At the DFT-PBEsol level, tetragonal TlPdMg4 [I422] shows a volume of 21.0 Å³ per atom.
According to optPBE-vdW, cubic AlLiK2F6 has a volume of 12.5 Å³ per atom. Measurements on it find a volume of 12.06 Å³/atom (diffraction).
According to hybrid DFT (HSE06), zincblende BiIn has a volume of 38.4 Å³ per atom. Experimentally, BiIn (P4/nmm) has a volume of 29.88 Å³/atom (diffraction).
According to hybrid DFT (HSE06), tetragonal Rh [I4/mmm] has a volume of 13.9 Å³ per atom. When Rh (Fm-3m) is measured, the volume is 13.75 Å³/atom (diffraction).